DFT results

Crystal	Symmetry	Theory	Average volume per atom [A^3/atom]	measured
Li$_7$TaO$_6$	No. 146	DFT-r2SCAN	9	-
Mg$_5$Ag	No. 59	DFT-r2SCAN	21	-
Tl$_3$SI	No. 12	rev-vdW-DF2	34	-
H$_3$IO$_2$	No. 1	PBE+D3	14	-
orthorhombic HCl	-	r²SCAN+rVV10	18	volume = 19.77 Å³/atom (diffraction)
Se$_6$BrCl$_2$	No. 8	r²SCAN+rVV10	27	-
NaBa$_2$O	No. 67	DFT-PBEsol	42	-
Ta4Te	P4/nmm	DFT-PBE	21	-
Ta$_3$W$_2$Ni$_2$Os	No. 51	DFT-PBE	15	-
LaGdAu	No. 38	DFT-r2SCAN	29	-
NaLiAl2S4	Pc	DFT-r2SCAN	22	-
marcasite-type FeP2	Pnnm	DFT-r2SCAN	13	-
SrLa2Se4	I-42d	r²SCAN+rVV10	27	-
K$_2$V$_2$O$_5$	No. 123	r²SCAN+U	13	-
SbSBr	No. 62	optB86b-vdW	27	volume = 26.75 Å³/atom (diffraction)
KMn$_2$H$_5$	No. 150	DFT-r2SCAN	15	-